Calculated properties

Be1 O3 Se1 [#61]; r2SCAN; DOS effective mass m$_{d}$* of the conduction band 4.5 m0; effective conduction band density of states (300 K) 2.4e+20 cm⁻³; E$_{CB2}$ − E$_{CB1}$ 0.00 eV; effective hole mass 3.3 m0; DOS effective mass m*$_{DOS}$ (holes) 7.4 m0; valence band effective density of states N$_{v}$ at room temperature 5.1e+20 cm⁻³
Cl4 Cs2 Eu1 [#139]; r²SCAN+rVV10; net magnetic moment μ 1.00 μB/atom
Ca1 Ir2 Zn3 [#191]; r2SCAN; calculated energy gap 0.00 eV
Co4 Hf5 Rh1 [#123]; r2SCAN; Co-projected spin moment magnitude from a calculation with spin-orbit coupling 1.49 μ_B; Rh-projected spin moment magnitude from a calculation with spin-orbit coupling 0.28 μ_B; total spin mag. moment incl. SO coupling 4.62 μB per formula unit
Co3 La1 Si7 [#167]; r2SCAN; optical reflectivity R at 450 nm 50 %; optical reflectivity R at 550 nm 50 %; optical reflectivity R at 633 nm 51 %; optical reflectivity R at 650 nm 51 %
F8 H2 Li1 Pd1 [#2]; r²SCAN+rVV10; modulus of the hydrogen nuclear quadrupole coupling e²Qq/h 0.252 MHz; position of the highest-frequency peak in the hydrogen NQR spectrum 0.190 MHz
RbHgIrF6 [P312]; r2SCAN; volume 19.2 Å^3/atom
Al2 Ba1 P4 Sr2 [#12]; r²SCAN+rVV10; modulus of elasticity in shear 24.5 GPa; E 60.6 GPa; Poisson's ratio 0.24; density ρ 3.33 g/cm³; bulk modulus of elasticity 33.6 GPa; universal anisotropy index A^U 1.6
C$_{13}$H$_{17}$NO$_{4}$ [#2]; r²SCAN+rVV10; hole effective mass m$_{h}$* at 7° to the [110] axis 2.9 m0; hole effective mass m$_{h}$* at 9° to the [1$\bar{1}$0] axis 12 m0
MnFeRu2 [Imm2]; r2SCAN; net magnetic moment μ 0.00 μB/atom
Pt1 S2 [#166]; r²SCAN+rVV10; volume 19.3 Å^3/atom; vs measured: Pt1 S2 (P-3m1): volume = 18.26 Å³/atom (diffraction)
Ba1 Sr1 [#187]; r2SCAN; T$_{lum}$ (film thickness 10 nm) 38 %; width of the photon-energy range with hyperbolic dispersion 0.00 eV; average interband ε₂ between 800 and 2500 nm 20